DFT results

Compound & Symmetry & System & Functional & Remark & Result & experimental value \\
\hline
BaPt2P4 & Immm & - & PBEsol & without LO-TO splitting & highest Γ-point phonon frequency 492 1/cm & - \\
AuCrS2 & R-3m & +1% biaxial strain in the (10-10) plane & HSE06 & - & calculated electronic band gap 1.80 eV & - \\
Zn6S5Se & P3m1 & - & HSE06 & - & calculated electronic band gap 2.78 eV & - \\
Mg3ZnO4 & C2/m & at 1.5 GPa & r2SCAN & - & cell volume per atom 9.3 Å³ per atom & - \\
Sc2AgIn & P4/mmm & at 1 GPa & PET-OMAD-S (machine-learned potential) & - & lowest optical-branch frequency at the BZ center (negative for an imaginary mode) 94.08 1/cm & - \\
CaZrGeO5 & C2/c & -1.6% biaxial strain in the (001) plane & CHGNet 0.3.0 (machine-learned potential) & - & cell volume per atom 13.8 Å³ per atom & - \\
FeIr5 & Cmmm & +1.2% uniaxial strain along [100] & PBEsol+DMFT & - & largest persistent d-electron local moment in the paramagnet 1.335 Bohr magnetons; largest instantaneous d-shell magnetic moment 2.233 Bohr magnetons; effective mass enhancement 1.632 & - \\
Hg4Se3S & Amm2 & at 4 GPa & r2SCAN & - & d_max from S to its first coordination shell 2.585 Å; volume change -7.407 % & - \\
ZrRu2In & Cmmm & - & N12 & - & electronic DOS in a window of about ±0.4 eV centered on the Fermi energy 0.711 states/eV per atom & - \\
VCuSe2 & P6_3mc & - & HSE06 & doubtful & effective mass of electrons 0.53 m0 & - \\
Ca2SnSe4 & Pbam & - & HSE06 & - & mass density 4.655 g/cc; ⟨dNN⟩ 2.757 Å; lattice parameter a 7.449 Å; lattice constant b 11.89 Å; length of lattice vector c 4.146 Å; avg. distance from Se to its 5 NNs 2.947 Å & - \\
Pb6CdSTe6 & R3m & - & MACE-MPA-0 (machine-learned potential) & without LO-TO splitting & highest Γ-point phonon frequency 206 1/cm & - \\
W2ZnSe4 & Fd-3m & - & PET-MAD-S 1.6 (machine-learned potential) & without LO-TO splitting & highest Γ-point phonon frequency 277 1/cm & - \\
B4N2AsP & Pm & - & HSEsol & doubtful: the cell and its end members may not have kept one structure & mixing enthalpy with respect to Pmn21 B2NP and Pmn21 B2NAs 6.743 meV per atom & - \\
Al2SnSe & I-42d & +2% biaxial strain in the (110) plane & evGW0@r²SCAN & - & calculated electronic band gap 1.52 eV & - \\
In4As3P & Pm-3m & - & LDA & - & bulk modulus B 78 GPa & - \\
Zr2Pt2GaAl & P-6m2 & - & PBEsol & without LO-TO splitting & highest Γ-point phonon frequency 328 1/cm & - \\
MgAgCl3 & R-3 & +3% biaxial strain in the (0001) plane & HSE06 & - & calculated electronic band gap 4.67 eV & - \\
Sr2SiSe5 & Cm & - & LDA & - & cell volume per atom 26.3 Å³ per atom & - \\
ZrZnGa2 & P4/mmm & at 1.5 GPa & SG4 & - & cell volume per atom 16.0 Å³ per atom & - \\
SrCuSn3 & I4mm & - & rSCAN & - & formation energy from the elements -0.32 eV atom⁻¹ & - \\
BeCdSe2 & P-4m2 & -0.5% biaxial strain in the (001) plane & WC & - & E_strain 0.280 meV per atom; mean in-plane normal stress in the tension-positive convention -0.389 GPa & - \\
Hf4PbGeAs6 & I-42m & - & HSE06 & - & calculated electronic band gap 0.00 eV & - \\
Ba2La2AgAuSe2Te4 & Amm2 & - & PBEsol & - & effective mass of electrons 0.83 m0 & - \\
CsRbLi2S2 & P4mm & - & PBEsol & without LO-TO splitting & highest Γ-point phonon frequency 388 1/cm & - \\
SnS2 & P42/nmc & - & r²SCAN+D3(BJ) & - & lowest optical-branch frequency at the BZ center (negative for an imaginary mode) 42.10 1/cm; lattice thermal conductivity (κxx + κyy + κzz)/3 at 300 K 9.999 W/(m·K); phonon thermal conductivity κph in the plane normal to c at 300 K 14.59 W/(m·K); lattice thermal conductivity in the c direction at 300 K 0.826 W/(m·K); orientation-averaged phonon thermal conductivity at 300 K for isotopically pure material 10.30 W/(m·K) & SnS2 (P-3m1): thermal conductivity 3.45 W/(m K) (nanostructure, 16 nm, in the basal plane, 295 K, microfabricated thermoelectric measurement platform) \\
Sr2AuAs & Fm-3m & - & vdW-DF3-opt1 & - & formation energy from the elements -1.05 eV atom⁻¹ & - \\
B3AlPSb3 & R3m & - & PBEsol & - & lowest optical-branch frequency at the BZ center (negative for an imaginary mode) 42.64 1/cm & - \\
Sc2InAl3Sb6 & Pm & - & r2SCAN & - & average Sb-site bond length (6 nearest neighbors) 2.986 Å & - \\
AgIrS2 & P-3m1 & - & LDA (VWN) & doubtful: the gap is so narrow that the bands may be inverted & reciprocal of the direction-averaged inverse hole effective mass 0.351 m0 & - \\
TiPtRhZn & I-4m2 & on the lattice of TiPtNiZn & r²SCAN+rVV10 & - & calculated electronic band gap 0.00 eV & - \\
Sr3VPO8 & R3m & - & HISS & - & calculated electronic band gap 6.54 eV & - \\